DFT results

HSE06+D3(BJ) gives W4S7Se [Cm] a computed E_g of 1.3 eV. r²SCAN predicts that LaLu4AgS8 [No. 160] has a hole eff. mass (directional harmonic avg.) of 1.014 m_e. HSE06 predicts that Ti6Al2As [P-62m] has a near-Fermi-level density of states (DOS, window half-width ≈ 0.2 eV) of 0.501 states/eV per atom. HSE06 predicts that Ti3VC2 [R-3m] has an E_f of -0.7 eV atom⁻¹. HSE06 predicts that Cs3NaMoWO8 [No. 156] has a mass per unit volume of 4.647 g/cc, a mean nearest-neighbour (NN) spacing of 2.093 angstrom, a lattice parameter along the a axis of 6.422 angstrom, a c of 8.298 angstrom, an avg. distance from Mo to its 4 NNs of 1.760 angstrom and an avg. distance from W to its 4 NNs of 1.775 angstrom. r²SCAN gives gamma-molybdenum monocarbide (+1% biaxial strain in the (10-10) plane) a c of 2.846 angstrom, a mass per unit volume of 8.549 g/cc, a mean nearest-neighbour (NN) spacing of 2.199 angstrom, a shortest Mo nearest-neighbour distance of 2.199 angstrom, a longest Mo–X distance (X = first-shell neighbor) of 2.208 angstrom and a relative change in the (10-10) interplanar spacing of -0.599 %. When unstrained MoC (simple hexagonal, P-6m2) is measured, a = 2.9, c = 2.81 Å. When unstrained MoC (γ, hexagonal, P-6m2) is measured, the density is 8.7 g/cm³. SG4 predicts that MoWSi2C4 [No. 156] has a near-Fermi-level density of states (DOS, window half-width ≈ 0.2 eV) of 0.433 states/eV per atom. r2SCAN+rVV10 gives TeSe2 [No. 5] (-0.75% biaxial strain in the (010) plane) a strain energy per atom of 0.638 meV per atom and a direction-averaged in-plane stress σ_ip (positive for tension) of -0.442 GPa. HSE06 gives Mg2SeTe [No. 123] a computed minimum vertical band gap of 1.651 eV. PBEsol predicts that InGa3N4 [No. 156] (remark: doubtful) has a lattice contribution to the c-axis thermal conductivity at room temperature of 56.16 W/(m K). In experiments on In0.25Ga0.75N (alloy, P63mc), the thermal conductivity is 2.8 W/(m K) (film, 608 nm, 295 K, time-domain thermoreflectance). PBEsol predicts that YNbS4 [No. 13] has a hole eff. mass (directional harmonic avg.) of 0.403 m_e, a Hill shear modulus of 26.94 GPa, a Young's modulus (Voigt–Reuss–Hill average) of 72.57 GPa, a ν (Hill average) of 0.347 and a polycrystalline longitudinal sound velocity of 5.301 km/s. r²SCAN gives LuSeF [P-6m2] a cell volume per atom of 17 Å3/atom. WC predicts that MgZn2Hg3Se4Te2 [No. 8] (remark: doubtful: it includes the strain energy of another functional's geometry) has an excess enthalpy over a mechanical mixture of P31m MgZn5Se4Te2 and P31m MgHg5Se4Te2 of 0.055 meV per atom. PBEsol predicts that Mo2CuRuNi2Ga2 [No. 21] has a bulk modulus K of 220 GPa. HSE06 predicts that V2Ta [P-3m1] (on the lattice of V2W) has a computed E_g of 0.0 eV. Experiment gives unstrained V2Ta (C-15, Fd-3m) a band gap of 0 eV (a metal, no gap). r2SCAN+rVV10 gives L12 TiNi3 [Pm-3m] a cell volume per atom of 11 Å3/atom. Experiment gives TiNi3 (P63/mmc) a volume of 11.67 Å³/atom (diffraction).